We ran r2SCAN+rVV10 on Bi2Ba4N in #139 and found that its interband ε_2 at 0.5 eV is 9.6, its interband ε_2 at 0.75 eV is 3.2, its interband ε_2 at 1 eV is 1.0, its interband ε_2 at 1.25 eV is 0.63, its interband ε_2 at 1.5 eV is 0.50 and its interband ε_2 at 2 eV is 3.6.
We ran r²SCAN on Rh4ScCa in #216 and found that its density of states at the Fermi level is 0.64 per eV per atom.
We ran r²SCAN on Ir3Ni in #139 and found that its real permittivity ε′ at 633 nm is -24 and its imaginary part of the dielectric constant at a wavelength of 633 nm is 44.
We ran r2SCAN+rVV10 on HgS2O6F2 in #147 and found that its VB1–VB2 splitting is 0.16 eV.
When ordered Mg0.5Zn0.5Te in #156 is calculated with r2SCAN + spin-orbit coupling, the hole-band spin splitting is 0.00 meV, the spin splitting of the conduction band is 0.00 meV and the conduction-band spin-splitting constant α is 0.22 eV Å.
We ran r²SCAN on Pt2Sc2GeSi3 in #8 and found that its average Bader charge of Sc is 1.57 e, its average Bader charge of Pt is -1.56 e, its average Bader charge of Ge is -0.37 e and its average Bader charge of Si is 0.12 e.
When MnY2S4 in #227 is calculated with r2SCAN shifted to the HSE06 gap, the direct optical absorption coefficient α at λ = 589 nm is 0.00 per μm and the ideal PCE at 0.5 μm absorber thickness (direct transitions only) is 6.2 %.
When rock salt AgBr is calculated with r²SCAN, the bandgap pressure coefficient α_P is -0.5 meV/GPa, the calculated band-gap deformation potential dE_g/d ln V is 0.02 eV, the calculated volume deformation potential of the minimum direct band gap is -3.61 eV and the bulk modulus under hydrostatic loading is 45.5 GPa. Measurements on it find a bulk modulus of 40.5 GPa (300 K). Measurements on AgBr (phase not stated) find a pressure slope of the gap of -15.1 meV/GPa (7 K, indirect exciton gap, resonant Raman scattering).